Within GAM, CoNiPd in Imm2 is found to have a density of states within about 0.2 eV of the Fermi level of 0.977 states/eV per atom, a mean Fermi velocity of 2.975 10⁵ m/s, a spin polarisation near the Fermi level of -73.47 % and a largest spin moment on one atom of 2.045 μB. Within optB88-vdW, Cs2NaLiZn2Se4 in C222 is found to have a formation energy of -1.10 eV/atom. Pb6HfO8 in Fm-3m was studied in SevenNet-0 (machine-learned potential), where its formation energy equals -1.47 eV/atom. Within M06-SX, Cd2Zn3Se2Te3 in R3m is found to have a computed band gap of 1.17 eV. Within PET-OMat-S (machine-learned potential), Mg2Sn2Se3Te in Cm (-1% biaxial strain in the (100) plane) is found to have an energy relative to the unstrained cell of 0.995 meV/atom and a mean in-plane stress, positive in tension of -0.604 GPa. Within DFT-HSE06, B8 magnesium telluride (-3% biaxial strain in the (11-20) plane) is found to have a computed band gap of 1.34 eV. Experiment gives unstrained MgTe (F-43m) a band gap of 3.6 eV. Within DFT-PBEsol, Cu2HgSnSTe2Se in Cm is found to have a computed band gap of 0.00 eV. Within DFT-PBEsol, AlGa2PSb2 in Cm is found to have a volume of 25.9 Å³/atom.